r²SCAN run on VZn3Ga3 (space group No. 166), Al dopant on a Zn site, site fraction 1/12 finished: lattice constant a = 5.296 Å, lattice parameter c = 13.47 Å, average bond length at the dopant site (10 nearest neighbors) = 2.701 Å, change in cell volume per atom = 0.230 %
GGA-PBEsol run on BaCu2Te2 (space group No. 62) finished: lattice constant a = 9.944 Å, cell length b = 4.395 Å, lattice parameter c = 11.34 Å, D_calc = 6.964 g/cm^3, average nearest-neighbor distance ⟨dNN⟩ = 2.751 Å, average distance from Te to its 4 nearest neighbors = 2.636 Å; vs experiment: a = 10.124, b = 4.458, c = 11.464 Å (powder X-ray diffraction, on the paper's own axes)
GGA-PBEsol run on EuAl2Ge2 (space group No. 164) finished: lattice constant a = 4.208 Å, lattice parameter c = 6.969 Å, D_calc = 5.456 g/cm^3, average nearest-neighbor distance ⟨dNN⟩ = 2.638 Å, shortest interatomic contact = 2.541 Å; vs experiment: a = 4.19, c = 7.27 Å (trigonal CaAl2Si2-type, single crystal, 4 K, single-crystal neutron diffraction)
r²SCAN run on rocksalt SrO (space group No. 225), Rb dopant on a Sr site, site fraction 1/16 finished: lattice constant a = 5.193 Å, average bond length at the dopant site (6 nearest neighbors) = 2.750 Å, change in cell volume per atom = 1.363 %
r²SCAN run on PdTe5 (space group No. 10) finished: lattice constant a = 5.202 Å, cell length b = 4.153 Å, lattice parameter c = 8.227 Å
r²SCAN run on Ba3Pt3Ga (space group No. 2) finished: lattice constant a = 4.482 Å, cell length b = 6.373 Å, lattice parameter c = 15.05 Å
HSE06+D3 run on Hf4SSe6Te (space group Cm) finished: lattice constant a = 14.39 Å, cell length b = 3.755 Å, lattice parameter c = 12.96 Å, D_calc = 7.160 g/cm^3, average nearest-neighbor distance ⟨dNN⟩ = 2.639 Å, lattice parameter β (conventional cell) = 116.8 degrees
r²SCAN run on Mg2HgZn2Se5 (space group No. 119), P dopant on a Se site (next to 4 Mg), site fraction 1/25 finished: lattice constant a = 4.129 Å, lattice parameter c = 29.73 Å, average bond length at the dopant site (4 nearest neighbors) = 2.470 Å, change in cell volume per atom = -0.284 %
r²SCAN run on CoPdAs6 (space group No. 12) finished: lattice constant a = 11.85 Å, cell length b = 8.424 Å, lattice parameter c = 8.453 Å
r²SCAN run on Ag2HgGeSe2Te2 (space group No. 5), Cd dopant on a Hg site, site fraction 1/4 finished: lattice constant a = 13.68 Å, cell length b = 6.150 Å, lattice parameter c = 6.130 Å, average bond length at the dopant site (4 nearest neighbors) = 2.789 Å, change in cell volume per atom = -0.023 %
r²SCAN run on MgC2 (space group P42/mnm), Cu substituting for Mg, 1 in 16 finished: lattice constant a = 3.922 Å, lattice parameter c = 4.918 Å, average bond length at the dopant site (2 nearest neighbors) = 1.952 Å, change in cell volume per atom = -1.047 %
r²SCAN run on Ta2Te3, sheet finished: lattice constant a = 3.573 Å, cell length b = 10.34 Å, thickness t measured between outermost atomic centres = 4.092 Å
r²SCAN run on HfTi3As2P2 (space group No. 156), Se dopant on a P site (next to 6 Ti), site fraction 1/8 finished: lattice constant a = 3.616 Å, lattice parameter c = 12.02 Å, average bond length at the dopant site (6 nearest neighbors) = 2.567 Å, change in cell volume per atom = 0.868 %
r²SCAN run on La4Ge2As (space group No. 122), Al dopant on a Ge site, site fraction 1/8 finished: lattice constant a = 9.371 Å, lattice parameter c = 9.343 Å, average bond length at the dopant site (8 nearest neighbors) = 3.283 Å, change in cell volume per atom = 0.781 %
r2SCAN+D3(BJ) run on Se36S17I (space group No. 5) finished: lattice constant a = 20.37 Å, cell length b = 13.84 Å, lattice parameter c = 12.26 Å
r²SCAN run on Sc3ZrPd2 (space group No. 123) finished: lattice constant a = 3.325 Å, lattice parameter c = 10.77 Å, D_calc = 6.125 g/cm^3, average nearest-neighbor distance ⟨dNN⟩ = 2.905 Å, shortest interatomic contact = 2.832 Å
GGA-PBEsol run on HfPt2Au, (110) film, thickness ≈ 12 Å finished: lattice constant a = 4.871 Å, cell length b = 5.657 Å, average nearest-neighbor distance ⟨dNN⟩ = 2.740 Å, thickness t measured between outermost atomic centres = 10.03 Å
r2SCAN+D3(BJ) run on 6R-TaS2, Pd dopant on a Ta site (site 1 of 2), site fraction 1/8 finished: lattice constant a = 3.363 Å, lattice parameter c = 35.68 Å, average bond length at the dopant site (6 nearest neighbors) = 2.470 Å, change in cell volume per atom = 0.911 %
r²SCAN run on Mg3Ga (space group P-6m2) finished: lattice constant a = 3.165 Å, lattice parameter c = 9.630 Å, D_calc = 2.836 g/cm^3, average nearest-neighbor distance ⟨dNN⟩ = 2.963 Å, shortest interatomic contact = 2.903 Å
HSE run on KAgF4 (space group No. 140), O dopant on a F site, 12.5% O substitution finished: lattice constant a = 6.067 Å, lattice parameter c = 11.51 Å, ⟨dNN⟩ at the dopant site = 1.884 Å, change in cell volume per atom = 1.785 %
r²SCAN run on Co4PtNi3 (space group No. 51), Au dopant on a Ni site (site 3 of 3), site fraction 1/12 finished: lattice constant a = 8.256 Å, cell length b = 5.031 Å, lattice parameter c = 4.472 Å, average bond length at the dopant site (12 nearest neighbors) = 2.628 Å, change in cell volume per atom = 2.123 %
r²SCAN run on YZr2Pt9 (space group No. 123) finished: lattice constant a = 4.046 Å, lattice parameter c = 12.14 Å
r²SCAN run on Cu2ZnSnS4 (space group I-4), W substituting for Sn, 1 in 4 finished: lattice constant a = 5.394 Å, lattice parameter c = 10.77 Å, average bond length at the dopant site (4 nearest neighbors) = 2.315 Å, change in cell volume per atom = -1.261 %
r²SCAN run on NiAl8 (space group No. 139) finished: lattice constant a = 8.314 Å, lattice parameter c = 3.907 Å